{"formula": "PuCo3", "sg": "R-3m", "case": "+1.5% biaxial strain in the (0001) plane", "xc": "LDA", "remark": "doubtful", "density of states within about 0.4 eV of the Fermi level [states/eV per atom]": 2.098, "spin polarisation near the Fermi level [%]": 69.22, "largest spin moment on one atom [μB]": 4.514}
{"formula": "ScGa2Sb3As6", "sg": "P3m1", "xc": "r2SCAN+D3(BJ)", "density of states within about 0.4 eV of the Fermi level [states/eV per atom]": 0.330}
{"formula": "YbMnSb2", "sg": "P4/nmm", "case": "spins up-up-down-down", "xc": "rVV10+SOC", "remark": "4f moments left out", "density of states within about 0.4 eV of the Fermi level [states/eV per atom]": 0.605, "largest spin moment on one atom [μB]": 2.954, "largest orbital moment on one atom, in size [μB]": 0.053, "energy relative to the parallel start [meV per Mn atom]": -82.54, "experiment": "YbMnSb2 (orthorhombic Pnma): ordered moment = 3.17 μB (single crystal, for Mn, single-crystal neutron diffraction)"}
{"formula": "Sr3Au2Fe2O5Se2", "sg": "I4/mmm", "xc": "r²SCAN", "density of states within about 0.4 eV of the Fermi level [states/eV per atom]": 0.193, "spin polarisation near the Fermi level [%]": -60.29, "largest spin moment on one atom [μB]": 4.013}
{"formula": "NbTiPt2S8", "sg": "C2/m", "xc": "rev-vdW-DF2", "density of states within about 0.4 eV of the Fermi level [states/eV per atom]": 0.305}
{"formula": "ZrV2Se4Te2", "sg": "P3m1", "case": "spins alternating (10-10) planes", "xc": "rev-vdW-DF2", "density of states within about 0.4 eV of the Fermi level [states/eV per atom]": 0.734, "largest spin moment on one atom [μB]": 1.032, "energy relative to the ferromagnetic start [meV per V atom]": 38.98}
{"formula": "TaNb2WCo8", "sg": "P3m1", "xc": "GGA-PBEsol", "density of states within about 0.4 eV of the Fermi level [states/eV per atom]": 1.482, "shear modulus (Hill average) [GPa]": 115.5, "Young's modulus (Hill average) [GPa]": 304.3, "elastic constant C11 [GPa]": 475.0, "elastic constant C12 [GPa]": 190.3, "elastic constant C13 [GPa]": 172.3}
{"formula": "CeCoAl4", "sg": "Cmcm", "xc": "GGA-PBEsol", "density of states within about 0.4 eV of the Fermi level [states/eV per atom]": 1.286}
{"formula": "MnPdSb4", "sg": "P2/m", "case": "spins parallel", "xc": "GGA-PBEsol", "density of states within about 0.4 eV of the Fermi level [states/eV per atom]": 0.475, "spin polarisation near the Fermi level [%]": -29.69, "largest spin moment on one atom [μB]": 1.506}
{"formula": "Ti9In2GaN3", "sg": "P-3m1", "xc": "r²SCAN", "density of states within about 0.4 eV of the Fermi level [states/eV per atom]": 1.073}
{"formula": "Cr4InTe8", "sg": "F-43m", "case": "spins up-up-down-down", "xc": "r²SCAN", "density of states within about 0.4 eV of the Fermi level [states/eV per atom]": 0.340, "largest spin moment on one atom [μB]": 2.930, "energy relative to the parallel start [meV per Cr atom]": 87.77}
{"formula": "W3ZrS7Te", "sg": "P3m1", "case": "at 1 GPa", "xc": "TM", "remark": "doubtful: the average over energy may be far from the value at the Fermi level itself, and can even change the other way", "density of states within about 0.4 eV of the Fermi level [states/eV per atom]": 0.159}
{"formula": "Cu2ZnSnS3Se", "sg": "Cc", "case": "+3% biaxial strain in the (001) plane", "xc": "SG4", "density of states within about 0.4 eV of the Fermi level [states/eV per atom]": 0.315, "energy relative to the unstrained cell [meV/atom]": 11.21, "mean in-plane stress, positive in tension [GPa]": 3.043}
{"formula": "Au2CdGeTe4", "sg": "Fmm2", "xc": "vdW-DF2", "density of states within about 0.4 eV of the Fermi level [states/eV per atom]": 0.242}
{"formula": "Ba5YC6", "sg": "C2/m", "case": "on the lattice of Ba5YO6", "xc": "r²SCAN", "density of states within about 0.4 eV of the Fermi level [states/eV per atom]": 0.997}
{"formula": "Nb2NiAl3", "sg": "P6_3/mmc", "case": "-2.4% biaxial strain in the (10-10) plane", "xc": "MVS", "density of states within about 0.4 eV of the Fermi level [states/eV per atom]": 0.444}